{"compound": "hexagonal Hf3Co2Cu3", "space_group": "P-62m", "method": "r2SCAN", "volume [Å³/atom]": 15}
{"compound": "orthorhombic NaLiC2N2", "space_group": "Pmc2_1", "method": "HSE06", "theoretical band gap [eV]": 7.5}
{"compound": "cubic Hg4Po3Te", "space_group": "Pm-3m", "method": "PBEsol", "bulk modulus [GPa]": 56}
{"compound": "orthorhombic CrGe2", "space_group": "Pnma", "method": "LDA", "remark": "doubtful: it includes the strain energy of another functional's geometry", "energy of formation [eV/atom]": 0.0}
{"compound": "tetragonal Pd2Au2Bi(100) surface", "space_group": "P4/mbm", "system": "3.6 Å slab", "method": "r2SCAN", "work function [eV]": 4.8}
{"compound": "chalcopyrite MgSiAs2", "method": "HSE06", "theoretical widest gap near the Fermi level [eV]": 1.831, "theoretical gap between filled and empty levels [eV]": 1.831, "experiment": "optical gap 1.83 eV (at an unstated temperature)"}
{"compound": "Ta3Ru4Cu", "space_group": "Pmmm", "system": "neutral Ru vacancy (next to 6 Ru and 8 Ta), 32-atom cell", "method": "HSE06", "density of states within about 0.4 eV of the Fermi level [states/eV per atom]": 0.231}
{"compound": "C14 NbCo2", "system": "Ni_Co (site 1 of 2), 1 out of 24", "method": "r2SCAN", "lattice constant a [Å]": 4.780, "lattice constant c [Å]": 7.931, "mean distance from the doped site to its 6 nearest neighbours [Å]": 2.435, "change in volume per atom [%]": -0.099}